rhombohedral Ba3Lu4O9 [R32] by MACE-MPA-0+D3(BJ) (machine-learned potential) -> volume 16.1 Å³/atom; vs expt.: Ba3Lu4O9 (R3): volume 16.24 Å³/atom (diffraction)
tetragonal Sc2HfAg [P4/mmm] by OFR2 -> volume 21.0 Å³/atom